According to r2SCAN meta-GGA, Ba₂PuRuO₆ in Fm3̄m has a states at Fermi level with spin-orbit coupling of 0.17 per eV per atom.

According to r2SCAN meta-GGA, Cu₂F₅ in C2/c has an elastic constant (C46) of -15.6 GPa.

According to r2SCAN+rVV10, Ca₃BrCl₅ in Cmmm has an electrons per atom (filled shells, Br 4p) of 5.8, a band centre from the valence band top (filled shells, Br 4p) of -0.85 eV, an electrons per atom (filled shells, Cl 3p) of 5.8 and a band centre from the valence band top (filled shells, Cl 3p) of -1.59 eV.

According to r2SCAN+rVV10, rock-salt ErSb in Fm-3m has a nearest neighbours (Er–Sb) of 3.05 Å.

According to r2SCAN+U, CuZn₂SeO₆ in C2/c has an electrons per atom (filled shells, O 2p) of 5.0 and a band centre from the valence band top (filled shells, O 2p) of -3.31 eV.

According to r2SCAN meta-GGA, CsPF₆ in R3̄ has an energy above hull of 0.0 meV/atom, a cohesive energy of 4.21 eV/atom and a density of 3.59 g/cm³.

At the r2SCAN meta-GGA level, Ni₂IrGa in F4̄3m shows a sizes of spin moments (with spin-orbit coupling, Ir) of 0.24 μB and a net spin moment (with spin-orbit coupling) of 1.16 μB per formula unit.

According to r2SCAN+U, Ce2O2IBr in P4mm has a calculated least direct gap of 1.36 eV and a calculated band gap with spin-orbit coupling of 1.34 eV.

According to GW (G0W0@r2SCAN), wurtzite-derived Zn₃WN₄ has a calculated least direct gap of 4.02 eV, a quasiparticle weight at valence top of 0.77, a quasiparticle weight at conduction bottom of 0.81, a calculated band gap with spin-orbit coupling of 3.77 eV and a calculated least direct gap with spin-orbit coupling of 4.02 eV. Experiment gives Zn3WN4 (Pmn21) a band gap of 4.0 eV (powder, diffuse reflectance).

At the r2SCAN meta-GGA level, MgPtSn₂ in P2₁/m shows a permittivity at 633 nm (ε1) of -4.0 and a permittivity at 633 nm (ε2) of 26.

According to r2SCAN+rVV10, KCaInCl6 in P-31c has an electron density of states mass of 1.0 m_e, an effective density of conduction states at 300 K of 2.6e+19 per cm³, a distance to the next conduction band of 0.06 eV, a hole mass of 12 m_e, a hole density of states mass of 20 m_e and an effective density of valence states at 300 K of 2.3e+21 per cm³.

According to r2SCAN+rVV10, BaPt₂Bi₂ in P2₁/m has a mean Bader basin volume (Ba) of 26.3 Å³, a mean Bader basin volume (Pt) of 26.3 Å³ and a mean Bader basin volume (Bi) of 25.5 Å³.

At the r2SCAN meta-GGA level, MgIr₂Ga₃ in Cmmm shows an interband ε2 (0.5 eV) of 46, an interband ε2 (0.75 eV) of 17, an interband ε2 (1 eV) of 9.0, an interband ε2 (1.25 eV) of 6.3, an interband ε2 (1.5 eV) of 5.5 and an interband ε2 (2 eV) of 4.6.

At the r2SCAN meta-GGA level, Ti₂NbMo₂ in R3̄m shows a site moments (Ti) of 0.13 μB.

According to r2SCAN meta-GGA, MgIn₂Sn in P4mm has a mean Bader charge (Mg) of 1.42 e, a mean Bader charge (In) of -0.30 e and a mean Bader charge (Sn) of -0.83 e.

According to r2SCAN+U, Mn3Fe3Te2O16 in P1 has a sizes of spin moments (with spin-orbit coupling, Fe) of 3.93 μB and a net spin moment (with spin-orbit coupling) of 9.00 μB per formula unit.